At the r2SCAN meta-GGA level, As replacing Sb (As_{Sb}) in La2Sb in I4/mmm (1 in 10) shows a near-Fermi-level density of states (DOS, window half-width ≈ 0.4 eV) of 1.084 states/eV per atom.

At the GGA-PBEsol level, HgZn4S5 in R3m shows an atomic volume of 20.3 Å³/atom.

At the HSE06@PBE level, a film with its surfaces parallel to the (10-10) planes of barium dichloride (about 14 Å thick, with Br for the outermost Cl) shows an ionization potential (IP) of 7.79 eV.

According to rev-vdW-DF2, Pb3SnO4 in P4mm has a unit-cell edge length a of 3.977 angstrom and a lattice parameter c of 10.04 angstrom.

At the r2SCAN meta-GGA level, the TaMn2 Laves phase (10-10) surface (4.1 Å film) (remark: doubtful) shows a computed Eg of 0.00 eV.

At the GGA-PBE level, MgHg2N2 in P-3m1 shows a near-Fermi-level density of states (DOS, window half-width ≈ 0.4 eV) of 0.502 states/eV per atom.

According to r2SCAN meta-GGA, the nickel trialuminide (010) surface in Pnma (11.0 Å film) has a near-Fermi-level density of states (DOS, window half-width ≈ 0.2 eV) of 0.312 states/eV per atom.

At the r2SCAN meta-GGA level, Li4Ag2BiSb in P-4m2 shows an atomic volume of 18.8 Å³/atom.

According to B3LYP, titanium(IV) oxide in Pnma has a computed largest spacing between adjacent energy levels near the Fermi level of 4.750 eV and a computed energy of the lowest unoccupied state relative to the highest occupied state of 4.750 eV. In experiments on TiO2 (phase not stated), the band gap is 3.2 eV (pure).

According to PET-OMat-S (machine-learned potential), the sodium zinc antimonide (100) surface in P4/nmm (4.4 Å film) has a surface energy σ of 0.28 J/m2.

According to HSE06 hybrid DFT, TiSi3O8 in Cmmm has a computed largest spacing between adjacent energy levels near the Fermi level of 3.620 eV and a computed energy of the lowest unoccupied state relative to the highest occupied state of 3.620 eV.

According to r2SCAN meta-GGA, GeFe2O4 in Fd-3m has a near-Fermi-level density of states (DOS, window half-width ≈ 0.4 eV) of 0.381 states/eV per atom, a near-EF spin polarization of -98.49 % and a maximum spin magnetic moment on a single atom of 3.631 Bohr magnetons. Experiment gives it an ordered moment of 3 μB (for Fe, give or take 0.1, in a non-coplanar order with six propagation vectors, by neutron diffraction, on a single crystal).